Task: estimate the DFT-PBE result for NdCuSi in P6$_3$/mmc.
Answer: E$_f$ -0.62 eV/atom

Q: What does r²SCAN+rVV10 give for GdCo(NH$_2$)$_6$ in R$\bar{3}$ (remark: the magnetic order is undecided)?
A: The net spin moment is 0.35 μ_B/atom.

Q: What does r²SCAN with spin-orbit coupling give for cubic perovskite cesium lead bromide?
A: The valley splitting energy at the top of the valence band with the r2SCAN meta-GGA is 0.000 meV.

Q: What does r²SCAN+rVV10 give for LiRhF4 in P21/c?
A: The density ρ is 4.80 g/cm^3, the energy relative to competing phases is 11 meV atom⁻¹ and the atomisation energy per atom is 4.12 eV/atom.

Task: estimate the r²SCAN+U result for KCo$_2$F$_6$ in Imma.
Answer: E$_f$ -2.44 eV/atom

Q: What does DFT-PBE give for cubic perovskite strontium hafnate?
A: The theoretical smallest direct gap is 4.00 eV.
In the lab, SrHfO3 (Pnma) shows a band gap of 6.1 eV (film, spectroscopic ellipsometry).

Q: What does DFT-r2SCAN give for Mn$_5$FeO$_8$ in R$\bar{3}$?
A: The E$_f$ is -1.99 eV/atom.

Task: estimate the r²SCAN+U+rVV10 result for Mn$_{12}$F$_{23}$ in Imm2.
Answer: V/N 13.2 Å3/atom

Q: What does r²SCAN+rVV10 give for Li$_3$GaBr$_4$ in Pm$\bar{3}$m?
A: The density ρ is 3.64 g/cm^3, the energy relative to competing phases is 123 meV atom⁻¹ and the atomisation energy per atom is 3.07 eV/atom.

Q: What does DFT-PBE give for LiMgAuSn in F$\bar{4}$3m?
A: The shear modulus is 14 GPa and the modulus of elasticity is 40 GPa.

Q: What does r²SCAN+U+rVV10 give for LiFeMo$_3$Cl$_{12}$ in P312?
A: The V/N is 22.8 Å3/atom.

Task: estimate the DFT-r2SCAN result for CaPtIn$_2$ in Cmcm.
Answer: density ρ 8.51 g/cm^3, energy relative to competing phases -52 meV atom⁻¹, atomisation energy per atom 3.97 eV/atom and density of states at the Fermi level 0.40 per eV per atom

Task: estimate the DFT-HSE06 result for LaTiTaO6 in C2.
Answer: theoretical smallest direct gap 5.30 eV

Q: What does DFT-PBE give for Ta$_2$WReB$_6$ in Amm2?
A: The bulk modulus is 318 GPa.

Q: What does DFT-PBE give for YbBrF in P4/nmm?
A: The theoretical bandgap energy is 0.26 eV.

Task: estimate the DFT-PBE result for La$_3$Al in I4/mmm.
Answer: V/N 30.6 Å3/atom